## triclinic CaGe2O5 [P-1], biaxially strained by +2% in the (010) plane
PET-MAD-S 1.6 (machine-learned potential) results
volume: 11.7 Å³/atom
measured: unstrained CaGe2O5 (P-1): volume 11.35 Å³/atom (diffraction)

## cubic CaH2 [Fm-3m]
HSE06 hybrid DFT results
calculated energy band gap: 1.10 eV

## orthorhombic Cs2PdF3Cl [Amm2]
PET-MAD-S 1.6 (machine-learned potential) results
arithmetic mean of the Voigt and Reuss shear moduli: 9.06 GPa
isotropic Young's modulus in the Voigt–Reuss–Hill (VRH) scheme: 23.41 GPa
Voigt-Reuss-Hill Poisson ratio ν_VRH: 0.292
polycrystalline P-wave velocity: 2.692 km s⁻¹
speed of sound (shear waves, polycrystal): 1.460 km s⁻¹
θ_D from the mean sound velocity: 163.8 K

## trigonal Hf4ZrSe8Te2 [P3m1]
r²SCAN+rVV10 results
mean density of states in a window of roughly ±0.4 eV centred on E_F: 0.158 states/eV per atom

## trigonal LaBiCu2O4 [P-3m1], in the unit cell of LaYCu2O4
DFT (PBEsol) results
m_h* (harmonic average over directions): 1.983 mₑ
C11: 177.0 GPa
C12: 102.8 GPa
C13: 121.2 GPa
C33: 239.5 GPa

## tetragonal Sn4HgSeTe4 [I4mm], sheared by +4.5% between the [110] and [001] axes
HSE06 hybrid DFT results
calculated energy band gap: 0.00 eV

## Mg4CdHgSn2Se8 [Pm], on the lattice of Mg4CdHgZn2Se8
r2SCAN meta-GGA results
remark: doubtful: a control may not isolate what it is meant to, or may not be quite as described
calculated energy band gap: 0.45 eV

## Nb5Mn4Ru [P4/mmm], +1% biaxial strain in the (001) plane
r2SCAN meta-GGA results
a-axis lattice constant: 3.101 Å
unit cell dimension c: 15.31 Å
ρ: 8.858 g/cm^3
avg. NN distance r_NN: 2.656 Å
shortest bond length from Mn to its first coordination sphere: 2.633 Å
distance from Mn to its farthest first-shell neighbor: 2.684 Å

## orthorhombic Al5Sc3 [Cmmm]
DFT (PBEsol) results
volume: 18.1 Å³/atom

## hexagonal ScRhGe [P-62m]
DFT (PBEsol) results
volume: 16.1 Å³/atom

## C7H6Cl4N2O2 [Cc], at 8 GPa
HSE06+D3 results
remark: doubtful: two programs disagree under rVV10
m_h* (harmonic average over directions): 4.415 mₑ

## orthorhombic PbCdTe2 [Amm2]
r²SCAN+rVV10 results
a-axis lattice constant: 4.522 Å
b lattice parameter: 4.352 Å
unit cell dimension c: 13.07 Å
ρ: 7.420 g/cm^3
avg. NN distance r_NN: 2.964 Å

## SnGe2 [C2221]
r²SCAN+rVV10 results
calculated min. direct gap: 0.373 eV

## rhombohedral Ta4Ge3P [R-3m]
r²SCAN+SOC results
mean density of states in a window of roughly ±0.2 eV centred on E_F: 0.355 states/eV per atom

## Y3ScGa4 [Im-3m]
r2SCAN meta-GGA results
ρ: 5.642 g/cm^3
avg. NN distance r_NN: 3.045 Å
a-axis lattice constant: 7.031 Å
⟨d⟩ from the Ga site to its 8 NNs: 3.045 Å

## orthorhombic Ga4AlAs2Sb3 [Imm2], biaxially strained by +2% in the (100) plane
HSE06 hybrid DFT results
a-axis lattice constant: 4.175 Å
b lattice parameter: 21.46 Å
unit cell dimension c: 6.073 Å
ρ: 5.012 g/cm^3
avg. NN distance r_NN: 2.552 Å
shortest bond length from As to its first coordination sphere: 2.503 Å

## trigonal Zn3Bi2 [P-3m1]
MACE-MPA-0 (machine-learned potential) results
bulk modulus B: 43 GPa

## trigonal In8P3Sb5 [P3m1]
PET-OMAD-S (machine-learned potential) results
arithmetic mean of the Voigt and Reuss shear moduli: 20.48 GPa
isotropic Young's modulus in the Voigt–Reuss–Hill (VRH) scheme: 53.67 GPa
C11: 72.95 GPa
C12: 35.06 GPa
C13: 29.04 GPa
C33: 92.83 GPa

## tetragonal Pb4HgTe5 [I4/mmm]
GFN1-xTB (tight binding) results
arithmetic mean of the Voigt and Reuss shear moduli: 44.55 GPa
isotropic Young's modulus in the Voigt–Reuss–Hill (VRH) scheme: 114.5 GPa
C11: 152.5 GPa
C12: 122.0 GPa
C13: -3.89 GPa
C33: 265.3 GPa

## NaBrI6 [R-3m]
DFT-LDA results
calculated energy band gap: 0.78 eV

## rhombohedral Ca2CoPt3 [R-3m]
MACE-MPA-0 (machine-learned potential) results
remark: not the ground state; without LO-TO splitting
ω_max(Γ): 213 cm⁻¹

## La3Pb7 [Cmmm]
r2SCAN meta-GGA results
mean density of states in a window of roughly ±0.2 eV centred on E_F: 0.458 states/eV per atom
arithmetic mean of the Voigt and Reuss shear moduli: 26.01 GPa
isotropic Young's modulus in the Voigt–Reuss–Hill (VRH) scheme: 66.56 GPa
Voigt-Reuss-Hill Poisson ratio ν_VRH: 0.279
polycrystalline P-wave velocity: 2.923 km s⁻¹
speed of sound (shear waves, polycrystal): 1.617 km s⁻¹

## tetragonal Ca2IrZnC [P4/mmm], pressurized to 20 GPa
AM05 results
mean density of states in a window of roughly ±0.2 eV centred on E_F: 0.439 states/eV per atom

## orthorhombic Ta5Bi [Cmmm]
DFT (PBEsol) results
remark: without LO-TO splitting
ω_max(Γ): 185 cm⁻¹

## TiVO4 [I-4m2], +1.5% biaxial strain in the (001) plane
DFT (PBEsol) results
mean density of states in a window of roughly ±0.2 eV centred on E_F: 0.528 states/eV per atom
spin polarization near the Fermi level: 88.03 %
maximum atom-resolved spin moment: 0.875 μ_B
ΔE vs. the undeformed cell: 4.502 meV per atom
average in-plane normal stress (+ tensile, − compressive): 4.677 GPa

## C6H6BIO2 [P-1], at 1 GPa
r2SCAN meta-GGA results
m_h* (harmonic average over directions): 2.986 mₑ

## CdSr2RhO5 [Immm]
r2SCAN meta-GGA results
distance from Cd to its farthest first-shell neighbor: 2.962 Å

## orthorhombic Gd4SnPTe2 [Cmmm], P2/m-ordered, unlike-pair fraction 62%
DFT (PBEsol) results
volume: 27.4 Å³/atom

## rhombohedral In2CoNiSn2 [R3m], (11-20) in-plane biaxial strain of +1.6%, no out-of-plane cell relaxation
DFT (PBEsol) results
mean density of states in a window of roughly ±0.2 eV centred on E_F: 0.602 states/eV per atom
ΔE vs. the undeformed cell: 6.554 meV per atom
average in-plane normal stress (+ tensile, − compressive): 3.368 GPa

## monoclinic NbSn2Se2S4 [C2/m], biaxially strained by -0.75% in the (001) plane
HSE06+D3(BJ) results
volume: 21.7 Å³/atom

## hexagonal GdF3 [P63/m]
PBEsol+SOC results
maximum atom-resolved spin moment: 6.762 μ_B
magnitude of the largest atomic orbital magnetic moment: 0.011 μ_B

## Ba2GaNbO6 [P4/mmm], -2.4% uniaxial strain along [100]
r2SCAN meta-GGA results
remark: doubtful
m_h* (harmonic average over directions): 1.488 mₑ